DFT results

C14H6Br4F4I2N6 (#2) by r2SCAN+rVV10 → minimum carbon–iodine bond distance d_min 2.09 Å
BaAu2Al3 intermetallic (#12) by r2SCAN → Re(ε) at 633 nm -7.9, imaginary part of the dielectric constant at a wavelength of 633 nm 18
C14H12B2O4 (#14) by r2SCAN+rVV10 → distance to the convex hull 229 meV atom⁻¹, cohesion energy 5.38 eV atom⁻¹, ρ_calc 1.45 g cm⁻³
Bi6FeNb3O18 (P1) by r2SCAN+U → absolute local spin moment on Fe including SOC 3.87 μB
Y3Te2S (I4/mmm) by r2SCAN+rVV10 → average volume of yttrium atoms by Bader partitioning 17.0 Å3, average volume of tellurium atoms by Bader partitioning 39.1 Å3, average volume of sulfur atoms by Bader partitioning 29.9 Å3
C3H5CdNO2S (#19) by r2SCAN+rVV10 → volume per atom 9.6 Å^3/atom [measured: volume = 9.80 Å³/atom (150 K, diffraction)]
Cs2RbInF6 (Fm-3m) by r2SCAN → n(Cs 5p) per atom summed over filled states 5.9, Cs 5p-band center vs. VBM (occupied states) -4.81 eV, n(Rb 4p) per atom summed over filled states 6.0, Rb 4p-band center vs. VBM (occupied states) -6.59 eV, n(In 5s) per atom summed over filled states 0.4, In 5s-band center vs. VBM (occupied states) -3.34 eV
Ba3Ag4In4 (Immm) by r2SCAN → bulk modulus 40 GPa
EuCl2F (#15) by r2SCAN → volume per atom 21.9 Å^3/atom
La4Ag3Ga2 intermetallic (#164) by r2SCAN → average volume of lanthanum atoms by Bader partitioning 24.8 Å3, average volume of silver atoms by Bader partitioning 26.3 Å3, average volume of gallium atoms by Bader partitioning 28.1 Å3
sodium lithium palladium fluoride (NaLiPdF6) (#102) by r2SCAN → E_f -2.25 eV atom⁻¹
tugtupite (Na4BeAlSi4O12Cl) by r2SCAN → Pugh's ratio B/G 1.71, longitudinal elastic wave velocity (v_l) 6.84 km s⁻¹, shear-wave speed c_s 3.92 km s⁻¹, average elastic wave velocity v_m 4.35 km s⁻¹, θ_Debye 534 K, minimum phonon thermal conductivity 1.4 W/m-K
La2CoB10 (Pbam) by r2SCAN → Re(ε) at 633 nm 7.8, imaginary part of the dielectric constant at a wavelength of 633 nm 12
Al2VO4(OH)3 (#12) by r2SCAN shifted to the HSE06 gap → refractive index at 26° from [001] at a wavelength of 589 nm 1.75, refractive index n along [010] at λ = 589 nm 1.77, principal refractive index at 589 nm (49° from a) 1.79
nickel zinc germanide (NiZnGe) (#139) by r2SCAN → n(Ni 3d) per atom summed over filled states 9.0, nickel 3d band centre (filled states only, Fermi level at zero) -2.27 eV, n(Zn 3d) per atom summed over filled states 10, zinc 3d band centre (filled states only, Fermi level at zero) -7.43 eV, n(Ge 4s) per atom summed over filled states 1.5, germanium 4s band centre (filled states only, Fermi level at zero) -8.91 eV
strontium lanthanum fluoride (Sr2LaF7) (#156) by r2SCAN shifted to the HSE06 gap → direct absorption edge (α = 1 μm⁻¹) 8.59 eV, calculated excess of the optical onset over the energy gap 0.00 eV, direct absorption edge (α = 10 μm⁻¹) 8.96 eV, direct optical absorption coefficient α at λ = 589 nm 0.00 per μm, ideal PCE at 0.5 μm absorber thickness (direct transitions only) 0.0 %
Ni8Cu intermetallic (#139) by r2SCAN → μ_0M_s 0.69 T, degree of spin polarisation at the Fermi energy -79 %
Sc4CS3 (#139) by r2SCAN → stiffness matrix element C11 268 GPa, stiffness matrix element C12 40.4 GPa, stiffness matrix element C13 41.6 GPa, stiffness matrix element C33 220 GPa, stiffness matrix element C44 65.5 GPa, stiffness matrix element C66 70.2 GPa
potassium thallium uranium selenide (K3TlU2Se6) (#12) by r2SCAN+rVV10 → effective valence band density of states (300 K) 2.3e+20 per cm³, splitting between the top valence band and the next same-spin band 0.02 eV, energy spacing ΔE between the α- and β-spin valence-band tops 0.19 eV
Fe2Si (Cmcm) by r2SCAN → average partial charge on iron by Bader partitioning 0.05 e, average partial charge on silicon by Bader partitioning -0.11 e
La2Zn (C2/m) by r2SCAN → E_f -0.18 eV atom⁻¹
C13H9BrN2 (P-1) by r2SCAN+rVV10 shifted to the HSE06 gap → principal refractive index at 589 nm (3° from a) 1.60, 589 nm index of refraction with vibration direction nearly normal to (001) 2.05, n(589 nm, E nearly ⊥ ac) 3.34
magnesium manganese oxide (Mg2MnO3) (#71) by r2SCAN → average spin moment per Mn atom including induced moments 4.94 μB
3R-Ta2CS2 by r2SCAN+rVV10 → average partial charge on tantalum by Bader partitioning 1.94 e, average partial charge on carbon by Bader partitioning -2.05 e, average partial charge on sulfur by Bader partitioning -0.92 e
Zr6In5Ga intermetallic (#71) by r2SCAN → Zr 4d contribution to N(E_F) in states per eV per Zr atom 0.86, In 5s contribution to N(E_F) in states per eV per In atom 0.025, In 5p contribution to N(E_F) in states per eV per In atom 0.16, Ga 4s contribution to N(E_F) in states per eV per Ga atom 0.018, Ga 4p contribution to N(E_F) in states per eV per Ga atom 0.18
Sr7Br2Cl12 (#174) by HSE06 → calculated band gap 6.06 eV
barium copper plutonium oxide (BaCuPuO5) (#15) by r2SCAN → absolute local spin moment on Cu including SOC 0.26 μB, absolute local spin moment on Pu including SOC 1.36 μB, total spin moment (SOC included) 0.92 μB per formula unit
Sc5TiAl6 intermetallic (#71) by r2SCAN → E_f -0.43 eV atom⁻¹
TlAgI2 (I4/mcm) by r2SCAN shifted to the HSE06 gap with spin–orbit coupling → calculated excess of the optical onset over the energy gap 0.43 eV, direct absorption edge (α = 10 μm⁻¹) 3.04 eV, direct optical absorption coefficient α at λ = 589 nm 0.93 per μm, ideal PCE at 0.5 μm absorber thickness (direct transitions only) 17.3 %
thallium barium titanium sulfide (Tl2BaTiS4) (#31) by r2SCAN+rVV10 → E_f -1.31 eV atom⁻¹
Gd3Co intermetallic (#62) by r2SCAN → average volume of gadolinium atoms by Bader partitioning 26.2 Å3, average volume of cobalt atoms by Bader partitioning 28.2 Å3
samarium ytterbium selenide (SmYbSe3) (#63) by r2SCAN+rVV10 → magnitude of the Yb spin magnetic moment with spin-orbit coupling, excluding Sm 4f moments 0.53 μB